Computed values

* ZrFeSi in P4/nmm: MACE-MPA-0 (machine-learned potential) (remark: doubtful: it relaxed to a cell whose proportions differ from the given one's by over 8%) atomic volume 15 A^3/atom
* MnGaB in Cmmm, #65: SG4 atomic volume 11 A^3/atom
* Sc₄CdCu₂Zn in R3̄m, #166: HSEsol+SOC atomic volume 18 A^3/atom
* Nb3Mo2Ru in Cmmm, -0.75% biaxial strain in the (001) plane: PBEsol atomic volume 16 A^3/atom
* Ti₂CuAl in Pmmm, #47, under an applied pressure of 12 GPa: r²SCAN atomic volume 14 A^3/atom
* NiPdIn2 in Pmmm, P4/mmm order: SevenNet-0 (machine-learned potential) atomic volume 17 A^3/atom
* 15R-ZnS, (0001)-plane biaxial strain: +4.5%: LDA atomic volume 20 A^3/atom [lab value: unstrained ZnS (15-layer polytype, R3m): volume 19.85 Å³/atom (diffraction)]
* GdGaO₃ in Pm3̄m, #221: r²SCAN atomic volume 11 A^3/atom
* VS₂H in R3m, #160, +1% [11̄00] uniaxial strain: CHGNet 0.3.0+D3(BJ) (machine-learned potential) (remark: doubtful: it relaxed to a cell whose proportions differ from the given one's by over 8%) atomic volume 12 A^3/atom
* Sn₂Pb₁₁Si in R3m, #160: PBEsol atomic volume 39 A^3/atom
* Mo₈Ni in I4/mmm, #139: PBEsol atomic volume 15 A^3/atom
* AuCu2Li in I-4m2: r²SCAN atomic volume 13 A^3/atom
* Ba₃SrFe₂O₉ in P3̄m1, #164: PBEsol atomic volume 14 A^3/atom
* CsInMo2O8 in P-3m1, +1.2% uniaxial strain along [11-20]: PBEsol atomic volume 20 A^3/atom
* ordered GeTe₀.₅S₁.₅ in C2, #5, -0.5% [010] uniaxial strain: PET-OMat-S+D3(BJ) (machine-learned potential) atomic volume 26 A^3/atom
* InBi₄Se₇ in P3̄m1, #164: rVV10 atomic volume 29 A^3/atom